DFT results

- LaScAl2O6 (P-3m1): MACE-MPA-0+D3(BJ) (machine-learned potential) (remark: without LO-TO splitting) highest Γ-point phonon frequency 799 cm^-1
- Cd2ZnTe3 (I-4m2), ε_[001] = -3%, uniaxial: PET-OMAD-S+D3(BJ) (machine-learned potential) (remark: without LO-TO splitting) highest Γ-point phonon frequency 186 cm^-1
- cadmoselite (CdSe), +2.4% biaxial strain parallel to (0001): bond-order (force field) (remark: without LO-TO splitting) highest Γ-point phonon frequency 219 cm^-1
- ordered Hf0.5Zr0.5NbS4 (C2/m): PET-OMAD-S (machine-learned potential) (remark: without LO-TO splitting) highest Γ-point phonon frequency 355 cm^-1
- InGaAsSb (Pmm2), +3% biaxial strain in the (001) plane, other dimensions held: PBEsol (remark: without LO-TO splitting) highest Γ-point phonon frequency 206 cm^-1
- MnFeNi6 (Fm-3m): PET-OMat-S (machine-learned potential) (remark: without LO-TO splitting) highest Γ-point phonon frequency 298 cm^-1
- Mg2CaSn2S5 (I4/mmm): SevenNet-0 (machine-learned potential) (remark: without LO-TO splitting) highest Γ-point phonon frequency 321 cm^-1
- Mg2SSe (P4/mmm), -0.75% uniaxial strain along [110]: PBE (remark: without LO-TO splitting) highest Γ-point phonon frequency 266 cm^-1
- 2H-GaAs, ε_[11-20] = -2.25%, uniaxial: GFN1-xTB (tight binding) (remark: without LO-TO splitting) highest Γ-point phonon frequency 225 cm^-1 [experiment: GaAs (P63mc): highest zone-centre phonon 267 cm⁻¹ (nanostructure, Raman scattering at room temperature)]
- CrFePtNi (P4mm): PET-OMat-S (machine-learned potential) (remark: without LO-TO splitting) highest Γ-point phonon frequency 269 cm^-1
- ordered AlP0.5As0.5 (Pmn21), -0.8% biaxial strain parallel to (001): PBEsol (remark: without LO-TO splitting) highest Γ-point phonon frequency 424 cm^-1
- CsGaOS (Pmm2): MACE-MPA-0 (machine-learned potential) (remark: without LO-TO splitting) highest Γ-point phonon frequency 398 cm^-1
- zinc-blende FeO: LDA (remark: not the ground state; without LO-TO splitting) highest Γ-point phonon frequency 353 cm^-1 [experiment: FeO (rock salt, Fm-3m): highest zone-centre phonon 320 cm⁻¹ (inelastic neutron scattering)]
- B2 TiRu, at p = 3 GPa: PBE (remark: without LO-TO splitting) highest Γ-point phonon frequency 225 cm^-1
- ordered Mg0.5Cd0.25Zn0.25O (P4/mmm), -1% biaxial strain parallel to (110): PBEsol (remark: without LO-TO splitting) highest Γ-point phonon frequency 589 cm^-1
- t-ZrO2: MACE-MPA-0 (machine-learned potential) (remark: without LO-TO splitting) highest Γ-point phonon frequency 598 cm^-1 [experiment: highest zone-centre phonon 648 cm⁻¹ (tetragonal, powder, Raman spectroscopy)]
- ordered In0.5Ga0.5N (P-4m2), ε_[001] = +3%, uniaxial: PBEsol (remark: without LO-TO splitting) highest Γ-point phonon frequency 613 cm^-1
- BaPbZr2O6 (Cmmm): MACE-MPA-0 (machine-learned potential) (remark: without LO-TO splitting) highest Γ-point phonon frequency 714 cm^-1
- CaF2-type NiSi2, uniaxial strain ∥ [111]: +2%, transverse dimensions constant: PET-OMAD-S (machine-learned potential) (remark: without LO-TO splitting) highest Γ-point phonon frequency 310 cm^-1
- hexagonal graphite (C), +2% biaxial strain parallel to (0001): GFN1-xTB (tight binding) (remark: without LO-TO splitting) highest Γ-point phonon frequency 1306 cm^-1 [experiment: unstrained C (graphite, P63/mmc): highest zone-centre phonon 1588 cm⁻¹ (E2u intralayer mode, IR active, infrared reflectance)]
- RbCdSb (P4/nmm), +1.2% biaxial strain parallel to (001): PET-OMAD-S+D3(BJ) (machine-learned potential) (remark: without LO-TO splitting) highest Γ-point phonon frequency 145 cm^-1
- anatase TiO2, ε_[110] = +2%, uniaxial: PBE (remark: without LO-TO splitting) highest Γ-point phonon frequency 593 cm^-1 [experiment: unstrained TiO2 (anatase, I41/amd): highest zone-centre phonon 639 cm⁻¹ (powder, Raman)]
- In2PAs (P-4m2), +2% uniaxial strain along [001], other dimensions held: GFN1-xTB (tight binding) (remark: without LO-TO splitting) highest Γ-point phonon frequency 315 cm^-1
- Hf4Mo2CN5 (P-3m1): PET-OMAD-S (machine-learned potential) (remark: without LO-TO splitting) highest Γ-point phonon frequency 678 cm^-1
- SrFBr (P63/mmc): PBEsol (remark: without LO-TO splitting) highest Γ-point phonon frequency 291 cm^-1
- TiNbGe2 (Pmm2): PET-OMat-S (machine-learned potential) (remark: doubtful: it relaxed to a cell whose proportions differ from the given one's by over 8%; without LO-TO splitting) highest Γ-point phonon frequency 318 cm^-1
- ThAu2 (P6/mmm), at 1.5 GPa: r2SCAN (remark: without LO-TO splitting) highest Γ-point phonon frequency 146 cm^-1
- Al3As2Sb (Imm2), uniaxial strain ∥ [100]: +2.4%, transverse dimensions constant: PET-MAD-S 1.6+D3(BJ) (machine-learned potential) (remark: without LO-TO splitting) highest Γ-point phonon frequency 346 cm^-1
- ordered InAs0.25Sb0.75 (P-4m2), at p = 2 GPa: PET-OMAD-S (machine-learned potential) (remark: without LO-TO splitting) highest Γ-point phonon frequency 208 cm^-1
- wurtzite Si0.5Ge0.5, (0001) biaxial strain, ε∥ = +3.6%, ε⊥ = 0: MACE-MPA-0 (machine-learned potential) (remark: without LO-TO splitting) highest Γ-point phonon frequency 286 cm^-1 [experiment: Si0.5Ge0.5 (diamond-type random alloy, Fd-3m): highest zone-centre phonon 490 cm⁻¹ (film, 300 K, Raman scattering)]
- 1T-NbSe2: PBE+D3(BJ) (remark: without LO-TO splitting) highest Γ-point phonon frequency 311 cm^-1
- YAlO3 (R-3c), +1.5% biaxial strain parallel to (0001): PET-MAD-S 1.6 (machine-learned potential) (remark: without LO-TO splitting) highest Γ-point phonon frequency 747 cm^-1